First-principles data

When Au2InBS4 (#82) is calculated with PET-OMAD-S (machine-learned potential), the average volume per atom is 19 Å³ per atom.

We ran HSE06 on MgTe (#136) (-0.5% axial strain in the [100] direction) and found that its average volume per atom is 35 Å³ per atom. Measurements on unstrained MgTe (P63mc) find a volume of 32.42 Å³/atom (diffraction).

When Ta5Al3 (#140) is calculated with r2SCAN, the average volume per atom is 17 Å³ per atom.

We ran PBEsol+D3(BJ) on UPdSb2 (P4/nmm) and found that its average volume per atom is 21 Å³ per atom.

We ran PBEsol on Sn2CuTe2F2 (P-4m2) and found that its average volume per atom is 21 Å³ per atom.

When CaZrN2 (#141) is calculated with PET-OMAD-S (machine-learned potential), the average volume per atom is 13 Å³ per atom.

When ordered Ga0.8Al0.2P0.4As0.6 (#44) is calculated with PET-MAD-S 1.6 (machine-learned potential), the average volume per atom is 22 Å³ per atom.

We ran r2SCAN on ordered Mg0.5Cd0.5Te0.25Se0.75 (#6) and found that its average volume per atom is 29 Å³ per atom.